First-principles data

[DFT (PBEsol)] YScW10 in C2/m: heat of formation = 0.20 eV per atom
[DFT (PBEsol)] Ge7S3Se4 in R3m: heat of formation = -0.26 eV per atom
[BEEF-vdW] HfPd in Cmcm: heat of formation = -0.61 eV per atom; vs experiment: formation enthalpy = -134.8 kJ/mol (high-temperature mixing calorimetry at 1400 K)
[r2SCAN meta-GGA] Li3AlP2 in Ibam: heat of formation = -0.79 eV per atom